Simulation summary

When BeZn<sub>3</sub>Se<sub>4</sub> (space group #160) is calculated with hybrid DFT (HSE06), the unit-cell parameter a is 3.935 Å, the length of lattice vector c is 38.71 Å, the ρ is 5.001 g/cm3 and the mean nearest-neighbour distance is 2.374 Å.

We ran DFT (r2SCAN) on Cd<sub>4</sub>BeTe<sub>5</sub> (space group #160) and found that its unit-cell parameter a is 4.507 Å, its length of lattice vector c is 55.80 Å, its ρ is 5.564 g/cm3, its mean nearest-neighbour distance is 2.721 Å, its distance from tellurium to the closest atom in its first coordination shell is 2.426 Å and its distance from Te to its farthest first-shell neighbor is 2.828 Å.

When C2H6Zn (P21/c) is measured, a = 7.457 Å (single crystal, 150 K, single-crystal X-ray diffraction, on the paper's own axes). We ran HSE06+D3 on C<sub>2</sub>H<sub>6</sub>Zn (space group #14) (at 0.5 GPa) and found that its unit-cell parameter a is 3.888 Å, its b-axis lattice constant is 6.772 Å, its length of lattice vector c is 7.378 Å, its ρ is 1.870 g/cm3, its mean nearest-neighbour distance is 1.186 Å and its distance from zinc to the closest atom in its first coordination shell is 1.935 Å.

We ran DFT (r2SCAN) on strontium dioxide (SrO<sub>2</sub>) (space group #63) (+1% biaxial strain in the (001) plane) (remark: doubtful: two programs disagree under PBEsol) and found that its unit-cell parameter a is 5.229 Å and its b-axis lattice constant is 8.320 Å.

When ordered Sn<sub>0.25</sub>Ge<sub>0.75</sub>Se<sub>0.75</sub>Te<sub>0.25</sub> (space group #6) is calculated with r2SCAN+rVV10, the unit-cell parameter a is 4.725 Å, the b-axis lattice constant is 3.948 Å, the length of lattice vector c is 11.13 Å, the ρ is 5.608 g/cm3, the mean nearest-neighbour distance is 2.618 Å and the cell angle beta (conventional cell) is 90.45 degrees.

When Sr<sub>2</sub>Li<sub>2</sub>HfSe<sub>5</sub> (space group #12) (-1.5% biaxial strain in the (001) plane) is calculated with hybrid DFT (HSE06), the unit-cell parameter a is 13.55 Å, the b-axis lattice constant is 3.993 Å, the length of lattice vector c is 10.24 Å, the ρ is 5.260 g/cm3, the mean nearest-neighbour distance is 2.650 Å and the distance from strontium to the closest atom in its first coordination shell is 3.058 Å.

We ran DFT (r2SCAN) on CrFe<sub>4</sub>Pd (space group #216) and found that its unit-cell parameter a is 6.848 Å, its ρ is 7.896 g/cm3 and its mean nearest-neighbour distance is 2.551 Å.

Experimentally, InNbO4 (P2/c) has a = 4.836, b = 5.771, c = 5.144 Å (powder X-ray diffraction, on the paper's own axes). We ran DFT (r2SCAN) on indium orthoniobate (InNbO<sub>4</sub>) (space group #13) and found that its unit-cell parameter a is 4.858 Å, its b-axis lattice constant is 5.798 Å, its length of lattice vector c is 5.154 Å, its ρ is 6.218 g/cm3, its mean nearest-neighbour distance is 1.955 Å and its cell angle beta (conventional cell) is 91.02 degrees.

We ran DFT (r2SCAN) on Na<sub>3</sub>In<sub>2</sub>GaO<sub>6</sub> (space group #162) (+1% uniaxial strain along [0001]) and found that its unit-cell parameter a is 5.404 Å, its length of lattice vector c is 5.713 Å, its ρ is 5.337 g/cm3, its mean nearest-neighbour distance is 2.181 Å, its distance from indium to the closest atom in its first coordination shell is 2.190 Å and its distance from In to its farthest first-shell neighbor is 2.190 Å.

We ran DFT (r2SCAN) on In<sub>2</sub>AsBi (space group #122) and found that its unit-cell parameter a is 6.442 Å, its length of lattice vector c is 12.77 Å, its ρ is 6.435 g/cm3, its mean nearest-neighbour distance is 2.728 Å and its average distance between As and its 4 nearest neighbours is 2.669 Å.

We ran hybrid DFT (HSE06) on BaSrAsI (space group R3m) (+0.8% biaxial strain in the (11-20) plane) and found that its unit-cell parameter a is 4.748 Å, its length of lattice vector c is 24.52 Å, its ρ is 4.469 g/cm3, its mean nearest-neighbour distance is 3.269 Å, its distance from iodine to the closest atom in its first coordination shell is 3.596 Å and its distance from I to its farthest first-shell neighbor is 3.762 Å.

We ran DFT (r2SCAN) on MnRh<sub>2</sub>Al<sub>3</sub> (space group #123) (+2% biaxial strain in the (110) plane) and found that its unit-cell parameter a is 2.935 Å, its length of lattice vector c is 9.560 Å, its ρ is 6.891 g/cm3, its mean nearest-neighbour distance is 2.575 Å, its distance from manganese to the closest atom in its first coordination shell is 2.649 Å and its distance from Mn to its farthest first-shell neighbor is 2.701 Å.

We ran r2SCAN+rVV10 on ordered Hf<sub>0.75</sub>Zr<sub>0.25</sub>Se<sub>2</sub> (space group #164) (at 4 GPa) and found that its unit-cell parameter a is 3.694 Å, its length of lattice vector c is 23.49 Å, its ρ is 7.529 g/cm3, its mean nearest-neighbour distance is 2.648 Å, its distance from hafnium to the closest atom in its first coordination shell is 2.644 Å and its distance from Hf to its farthest first-shell neighbor is 2.645 Å.

When Ti<sub>3</sub>Nb<sub>2</sub>Co (space group #123) is calculated with DFT (PBEsol), the unit-cell parameter a is 3.057 Å, the length of lattice vector c is 9.895 Å, the ρ is 6.972 g/cm3, the mean nearest-neighbour distance is 2.685 Å and the average distance between Co and its 8 nearest neighbours is 2.590 Å.

When BaGa<sub>2</sub>Se<sub>2</sub>Te<sub>2</sub> (space group #66) is calculated with DFT (r2SCAN), the unit-cell parameter a is 6.581 Å, the b-axis lattice constant is 11.92 Å, the length of lattice vector c is 11.80 Å, the ρ is 4.952 g/cm3 and the mean nearest-neighbour distance is 2.639 Å.

When Cu2ZnSiS4 (Pmn21) is measured, a = 7.437, b = 6.4, c = 6.139 Å (296 K, diffraction, on the paper's own axes). When unstrained Cu2ZnSiS4 (orthorhombic, Pmn21) is measured, the density is 3.964 g/cm³ (calculated from X-ray cell). We ran DFT (r2SCAN) on Cu2ZnSiS4 (space group Pmn21) (-0.75% biaxial strain in the (001) plane) and found that its unit-cell parameter a is 7.257 Å, its b-axis lattice constant is 6.362 Å, its length of lattice vector c is 6.142 Å, its ρ is 4.085 g/cm3, its mean nearest-neighbour distance is 2.194 Å and its distance from copper to the closest atom in its first coordination shell is 2.266 Å.

We ran DFT (r2SCAN) on ordered CaS<sub>0.5</sub>Se<sub>0.5</sub> (space group #166) (-0.75% uniaxial strain along [0001]) and found that its unit-cell parameter a is 4.124 Å, its length of lattice vector c is 20.03 Å, its ρ is 3.227 g/cm3, its mean nearest-neighbour distance is 2.892 Å, its distance from calcium to the closest atom in its first coordination shell is 2.875 Å and its distance from Ca to its farthest first-shell neighbor is 2.942 Å.

When Rh<sub>3</sub>As<sub>2</sub> (space group #115) is calculated with DFT (r2SCAN), the unit-cell parameter a is 3.465 Å, the length of lattice vector c is 6.433 Å, the ρ is 9.861 g/cm3, the mean nearest-neighbour distance is 2.404 Å and the average distance between As and its 7 nearest neighbours is 2.488 Å.

When BaPt2Zn2 (space group I4/mmm) (at 1 GPa) is calculated with DFT (r2SCAN), the unit-cell parameter a is 4.345 Å, the length of lattice vector c is 10.95 Å, the ρ is 10.58 g/cm3, the mean nearest-neighbour distance is 2.731 Å, the distance from platinum to the closest atom in its first coordination shell is 2.575 Å and the distance from Pt to its farthest first-shell neighbor is 2.710 Å.

Experimentally, unstrained GeS2 (I-42d) has a = 5.48, c = 9.143 Å (diffraction). Experimentally, unstrained GeS2 (orthorhombic, Fdd2) has a density of 2.94 g/cm³ (287 K). We ran hybrid DFT (HSE06) on germanium(IV) sulfide (GeS<sub>2</sub>) (space group #122) (-1.2% biaxial strain in the (110) plane) and found that its unit-cell parameter a is 5.730 Å, its length of lattice vector c is 8.904 Å, its ρ is 3.107 g/cm3, its mean nearest-neighbour distance is 2.222 Å, its distance from germanium to the closest atom in its first coordination shell is 2.222 Å and its distance from Ge to its farthest first-shell neighbor is 2.224 Å.

We ran DFT (PBEsol) on MnIr<sub>3</sub> (space group #123) (+2.25% biaxial strain in the (110) plane) (remark: not the ground state) and found that its unit-cell parameter a is 3.795 Å, its length of lattice vector c is 3.861 Å, its ρ is 18.87 g/cm3, its mean nearest-neighbour distance is 2.639 Å, its distance from manganese to the closest atom in its first coordination shell is 2.639 Å and its distance from Mn to its farthest first-shell neighbor is 2.726 Å.

When Ta2NbRu (space group P4/mmm) is calculated with DFT (r2SCAN), the unit-cell parameter a is 4.555 Å, the length of lattice vector c is 3.209 Å, the ρ is 13.86 g/cm3, the mean nearest-neighbour distance is 2.786 Å, the distance from ruthenium to the closest atom in its first coordination shell is 2.786 Å and the distance from Ru to its farthest first-shell neighbor is 2.786 Å.

We ran DFT (r2SCAN) on WNi2 (space group Immm) and found that its unit-cell parameter a is 2.632 Å, its b-axis lattice constant is 3.606 Å, its length of lattice vector c is 7.653 Å, its ρ is 13.77 g/cm3, its mean nearest-neighbour distance is 2.531 Å and its distance from nickel to the closest atom in its first coordination shell is 2.531 Å.

In the lab, unstrained CdS (P63mc) shows a = 4.136, c = 6.714 Å and a density of 4.82 g/cm³ (300 K). We ran DFT (r2SCAN) on wurtzite cadmium(II) sulfide (-2% uniaxial strain along [0001]) and found that its unit-cell parameter a is 4.192 Å, its length of lattice vector c is 6.631 Å, its ρ is 4.755 g/cm3, its mean nearest-neighbour distance is 2.541 Å, its distance from cadmium to the closest atom in its first coordination shell is 2.541 Å and its distance from Cd to its farthest first-shell neighbor is 2.542 Å.